Within PBEsol, rhombohedral ordered Cd0.5Zn1.5SnO4 (R-3m) is found to have a calculated band gap of 0.3 eV.
Within vdW-DF-cx, tetragonal NbAu4 (I4/m) (-1.6% axial strain in the [001] direction) is found to have a calculated band gap of 0.0 eV.
Within HSE06, ZnAl2O4 spinel (-1.5% axial strain in the [110] direction) is found to have a calculated band gap of 6.0 eV.
Within PBEsol, orthorhombic EuMnSbF (Pmmn) (at p = 3 GPa) is found to have a calculated band gap of 0.0 eV.
Within r²SCANh, monoclinic HfO2 (P21/c) is found to have a calculated band gap of 5.4 eV. In the lab, it shows a band gap of 6.0 eV (monoclinic, approximate).
trigonal ZrTi2Se6 (P-3m1) (-1.2% axial strain in the [1-100] direction) was studied in LAK, where its calculated band gap equals 0.0 eV.
Within HSE06, tetragonal SrFeCoSi2 (I-4m2) is found to have a calculated band gap of 0.0 eV.
Within r²SCAN+D3(BJ), monoclinic As2Se3 ((010) in-plane biaxial strain of +1.5%) is found to have a calculated band gap of 1.6 eV. In experiments on unstrained As2Se3 (P21/c), the band gap is 2.1 eV (crystalline).
Within r2SCAN, monoclinic CaAuInGa (C2/m) is found to have a calculated band gap of 0.0 eV.
monoclinic MgZn5S2Se4 (Cm) (-1.5% axial strain in the [001] direction) was studied in r²SCAN+D3(BJ)-ATM, where its calculated band gap equals 2.2 eV.
Within r²SCAN+rVV10, tetragonal Ru2GeAl (P4/mmm) (lattice fixed to that of Ru2GeSn) is found to have a calculated band gap of 0.0 eV.
tetragonal ordered CdS0.8Se0.2 (I-4) was studied in HSE06, where its calculated band gap equals 2.0 eV.
Within WC, rhombohedral ordered Mg0.5Zn0.5Se (R-3m) is found to have a calculated band gap of 0.3 eV.
Within HISS, monoclinic BiO2 (C2/c) (+2% axial strain in the [001] direction) is found to have a calculated band gap of 3.2 eV. Measurements on unstrained BiO2 (C2/c) find a band gap of 2.0 eV (powder).
tetragonal SrAgAl6 (P4/mmm) was studied in HSE06, where its calculated band gap equals 0.0 eV.
Within HSE06, orthorhombic ordered Cd0.5Hg0.25Zn0.25Se0.75S0.25 (Pmm2) ((001) in-plane biaxial strain of -1.2%) is found to have a calculated band gap of 1.1 eV.
Within v2-sregTM, rhombohedral ordered In0.8Ga0.2As0.2Sb0.8 (R3m) (at p = 6 GPa) is found to have a calculated band gap of 0.0 eV.
Within r2SCAN, monoclinic LaCuSnS3 (P21/m) ((001) in-plane biaxial strain of -1%) (remark: doubtful: it relaxed to a cell whose proportions differ from the given one's by over 8%) is found to have a calculated band gap of 1.8 eV.
Within PBEsol, tetragonal MgBeSe2 (P-4m2) is found to have a calculated band gap of 2.7 eV.
cubic HfCu4Zn (F-43m) was studied in HISS+SOC, where its calculated band gap equals 0.0 eV.
Within LDA, A15 V3Pt (Pm-3n) (+2.4% biaxial strain in the (001) plane) is found to have a calculated band gap of 0.0 eV. Experimentally, unstrained V3Pt (A15, Pm-3n) has a band gap of 0 eV (a metal, no gap).
Within vdW-DF, monoclinic MgAgScTe3 (Cm) is found to have a calculated band gap of 1.4 eV.
rhombohedral SnP (R-3m) was studied in HSE06+D3(BJ) (remark: doubtful), where its calculated band gap equals 0.2 eV.
orthorhombic MgAl (Cmmm) (lattice fixed to that of MgZn) was studied in HSE06, where its calculated band gap equals 0.0 eV. When unstrained MgAl (phase not stated) is measured, the band gap is 0 eV (metallic, no gap).
ε-InSe (P-6m2) (-2% axial strain in the [0001] direction) was studied in M06-HF, where its calculated band gap equals 5.7 eV. Experiment gives unstrained InSe (P-6m2) a band gap of 1.31 eV (4 K, near-band-edge photoluminescence peak).
Within vdW-DF-cx, rhombohedral BaAuZn2 (R-3m) is found to have a calculated band gap of 0.0 eV.
Within TPSSh, tetragonal MgAg2TiSe4 (I-4) ([110]–[001] shear strain: +0.75%) is found to have a calculated band gap of 1.8 eV.
tetragonal Nb2Ni (I4/mcm) was studied in HSE12, where its calculated band gap equals 0.0 eV.
CdCN2 (R-3m) was studied in HSE06, where its calculated band gap equals 0.0 eV.
Zr2Co2Ag (Immm) (-1.5% biaxial strain in the (001) plane) was studied in r2SCAN, where its calculated band gap equals 0.0 eV.
Within PBEsol, monoclinic Ag3AlGa2O6 (C2/m) is found to have a calculated band gap of 1.0 eV.
CaMgTl2Cl6 (R-3) was studied in GW (G0W0@PBEsol), where its calculated band gap equals 6.1 eV.